compound & space group & case & functional & remark & result & experimental value \\
\hline
Zr$_3$NbN$_4$ & Cmmm & [001], [010] shear strain component = +1.12% & PET-MAD-S 1.6 (machine-learned potential) & - & min. optical phonon freq. at Γ (imag. as negative) -74.81 cm⁻¹ & - \\
Sn7Si & Cm & +0.75% biaxial strain in the (001) plane & PET-MAD-S 1.6 (machine-learned potential) & - & strain energy 0.957 meV per atom; average in-plane normal stress (+ tensile, − compressive) 0.593 GPa & - \\
RuAu$_4$ & R$\bar{3}$m & - & GGA-PBE & - & mean atomic volume 17.1 A^3/atom & - \\
NiAl & Amm2 & started as Amm2 & GGA-PBE & - & E$_f$ -0.47 eV atom⁻¹ & NiAl (Pm-3m): formation enthalpy = -132.6 kJ/mol, or -0.6872 eV/atom (solution calorimetry) \\
LiBeP & P4/nmm & - & PET-OMat-S (machine-learned potential) & - & Voigt–Reuss–Hill shear modulus 45.62 GPa; E$_{VRH}$ 108.8 GPa; stiffness matrix element C11 165.2 GPa; stiffness matrix element C12 2.90 GPa; stiffness matrix element C13 20.77 GPa; stiffness matrix element C33 114.8 GPa & - \\
MoN & P63mc & - & MACE-MPA-0 (machine-learned potential) & - & E$_f$ -0.21 eV atom⁻¹ & MoN (phase not stated): formation enthalpy = -17 kcal/mol \\
BaAuInAs$_2$ & P3m1 & - & optB88-vdW & without LO-TO splitting & highest-frequency Γ mode without LO–TO splitting 187 cm⁻¹ & - \\
B1 lead(II) telluride & - & - & r²SCAN & - & density 7.964 g/cc; average nearest-neighbour interatomic distance 3.268 Å; a-axis length 6.536 Å; mean distance d$_{avg}$ of the 6 nearest atoms from the Te site 3.268 Å & density = 8242 kg/m³ (cubic, 300 K), a = 6.46 Å (single crystal, 300 K) \\
cubic perovskite yttrium monoaluminate & Pm$\bar{3}$m & under 15 GPa pressure & GGA-PBEsol & - & a-axis length 3.597 Å; density 5.846 g/cc; average nearest-neighbour interatomic distance 1.948 Å; minimum first-shell distance around O 1.799 Å; longest O–neighbour distance in the first coordination sphere 1.799 Å; relative change in volume ΔV/V$_0$ -5.941 % & YAlO3 (perovskite, Pnma) at ambient pressure: density = 5.35 g/cm³ (from unit-cell volume) \\
AuCu3-type YPd$_3$ & - & - & AM05 & - & DOS within ~0.2 eV of E$_F$ 0.586 states/eV per atom; Fermi-surface average of v$_F$ 4.050 10⁵ m/s & - \\
rock-salt vanadium mononitride & Fm$\bar{3}$m & - & GGA-PBEsol & - & mean atomic volume 8.4 A^3/atom & volume = 8.82 Å³/atom (293 K, diffraction) \\
TiTaRe$_2$ & Pmmm & biaxially strained by +2% in the (010) plane, cell otherwise fixed & GGA-PBE & - & computed bandgap 0.00 eV & - \\